Calculated properties

crystal & symmetry & system & method & remark & result & experiment \\
\hline
Sn$_{4}$S$_{2}$TeSe & No. 6 & - & rVV10 & - & volume 29.1 Å³/atom & - \\
SnSi$_{2}$Ge$_{3}$ & No. 156 & - & PET-OMAD-S (machine-learned potential) & - & lowest optical phonon at the zone centre (negative if imaginary) 42.90 cm⁻¹ & - \\
MnCaSi & No. 129 & -0.75% uniaxial deformation along [001] & DFT-PBE & - & volume 19.9 Å³/atom & unstrained MnCaSi (P4/nmm): volume = 20.81 Å³/atom (diffraction) \\
cubic lutetium dihydride & - & (001) plane strained biaxially by -3% & WC & - & volume 9.8 Å³/atom & unstrained LuH2 (Fm-3m): volume = 10.62 Å³/atom (diffraction) \\
In$_{4}$AsPSb$_{2}$ & No. 6 & -2% uniaxial deformation along [100] & DFT-PBE & - & volume 31.8 Å³/atom & - \\
PbZrS$_{4}$ & No. 156 & - & DFT-PBE & - & hole mass (harmonic mean over directions) 0.807 m_e & - \\
Zn$_{2}$TeSe & No. 115 & (100) plane strained biaxially by -0.5% & DFT-PBE & without LO-TO splitting & highest zone-center phonon 184 cm-1 & - \\
Mg5S3SeTe & Imm2 & - & DFT-PBE & - & electron effective mass 0.25 m_e & - \\
SnSi6Ge7 & R3 & +1.6% biaxial strain in the (0001) plane & DFT-PBEsol & - & energy relative to the unstrained cell 6.075 meV/atom; mean in-plane stress, positive in tension 2.713 GPa & - \\
V$_{3}$TaC$_{4}$ & No. 187 & with the lattice vectors of TaNb$_{3}$C$_{4}$ & DFT-PBE & - & density of states within about 0.2 eV of the Fermi level 0.754 states/eV per atom & - \\
Sb2S3 & C2/m & -1.5% uniaxial strain along [100] & PBE+D3(BJ) & - & volume 23.7 Å³/atom & unstrained Sb2S3 (Pnma): volume = 24.33 Å³/atom (225 K, diffraction) \\
TaZr2MoB8 & Pmmm & - & AM05 & doubtful: it includes the strain energy of another functional's geometry & formation energy -0.87 eV/atom & - \\